Computed values

[PBE+D3(BJ)] ordered AlSe0.5S0.5 in R3m: hole effective mass mh* harmonically averaged over directions = 0.509 mₑ, G_Hill = 19.53 GPa, E_VRH = 48.84 GPa, elastic stiffness coefficient c11 = 102.7 GPa, elastic stiffness coefficient c12 = 27.01 GPa
[DFT-PBE] Al2InN5Sc2 in R-3m: hole effective mass mh* harmonically averaged over directions = 0.619 mₑ
[DFT-r2SCAN] MnO6PdPt2 in Cmmm: net magnetization = 0.00 μB/atom
[PW91] GaLiO2 in P4/mmm, uniaxial strain ε = +0.8% along [001]: effective mass of electrons = 0.20 mₑ
[DFT-PBEsol] LaO6RuSc2 in R3: density = 5.721 g/cm3, mean nearest-neighbor separation = 2.061 Å, a-axis length = 5.444 Å, lattice parameter c = 14.45 Å, mean bond length between the Ru site and its 6 nearest neighbours = 2.088 Å
[DFT-PBE] CuNi in I4_1/amd, biaxially strained by +0.75% in the (001) plane: mean atomic volume = 11.3 Å³/atom
[DFT-PBEsol] O3SiZn in C2/m, uniaxial strain ε = -1.5% along [010]: maximum first-shell bond length around zinc = 2.002 Å, mean lateral strain ε_lat = 0.314 %
[HSE06@PBE] MgGeN2 in P3m1, -1.5% uniaxial strain along [0001]: calculated bandgap energy = 1.49 eV [lab value: MgGeN2 (Pna21): band gap = 4.28 eV (film, optical transmittance)]
[DFT-PBE] Ag2SrTa2Te7 in I4/mmm: mean atomic volume = 31.4 Å³/atom
[DFT-r2SCAN] Mn3Ni4O12Sn in Im-3: largest atomic spin magnetic moment = 3.780 μB
[DFT-PBE] InGa3As3Sb in Pmm2: density = 5.226 g/cm3, mean nearest-neighbor separation = 2.546 Å, a-axis length = 4.209 Å, cell length b = 8.489 Å, lattice parameter c = 5.964 Å, mean bond length between the As site and its 4 nearest neighbours = 2.546 Å
[DFT-PBEsol] AlGaNP in P3m1: G_Hill = 62.08 GPa, E_VRH = 158.6 GPa, elastic stiffness coefficient c11 = 203.6 GPa, elastic stiffness coefficient c12 = 82.23 GPa, elastic stiffness coefficient c13 = 61.11 GPa, elastic stiffness coefficient c33 = 254.2 GPa
[DFT-r2SCAN] BaSrF2Cl2 in Imma, -0.75% uniaxial strain along [001]: hole effective mass mh* harmonically averaged over directions = 1.643 mₑ, energy relative to the unstrained structure = 0.209 meV atom⁻¹, uniaxial stress (+ tensile, − compressive) = -0.308 GPa
[DFT-PBE] HfOs4V in P6_3/mmc: a-axis length = 5.146 Å, lattice parameter c = 16.88 Å
[DFT-PBE] matlockite (PbFCl) in P4/nmm, +3% biaxial strain in the (001) plane (remark: without LO-TO splitting): highest optical phonon frequency at Γ = 269 cm^-1
[HSE06@PBE] FInO in Fddd: calculated bandgap energy = 2.86 eV
[DFT-r2SCAN] Co2Fe3Pt in P-3m1: electronic density of states near the Fermi level (within about 0.2 eV) = 0.831 states/eV per atom, electron spin polarization in an energy window around EF = -67.58 %, largest atomic spin magnetic moment = 3.078 μB
[DFT-r2SCAN] HgSe6Zn5 in Pm, biaxially strained by +2% in the (001) plane: maximum first-shell bond length around mercury = 2.657 Å, strain perpendicular to the (001) plane = -1.328 %
[HSEsol] zinc-blende Si0.5Sn0.5: calculated minimum direct band gap = 1.284 eV
[DFT (LDA)] HfN6Ti3Zr2 in P3m1: calculated bandgap energy = 0.00 eV
[PET-OMat-S (machine-learned potential)] rock-salt GaN in Fm-3m: bulk modulus B0 = 209 GPa [lab value: bulk modulus = 208 GPa (NaCl type, bulk material, high-pressure phase, high-pressure X-ray diffraction)]
[PET-OMAD-S (machine-learned potential)] MoN2Nb in P-6m2: bulk modulus B0 = 315 GPa
[DFT-PBEsol] GeHfO8Zr2 in P-4m2, at p = 12 GPa: a-axis length = 3.461 Å, lattice parameter c = 10.22 Å, density = 7.619 g/cm3, mean nearest-neighbor separation = 1.994 Å, shortest Ge–X distance (X in the first shell) = 1.947 Å, maximum first-shell bond length around germanium = 1.947 Å
[DFT-PBEsol] As4Ge3 in I-43d, biaxially strained by -0.8% in the (001) plane: lowest optical-branch frequency at the BZ center (negative for an imaginary mode) = 39.06 cm^-1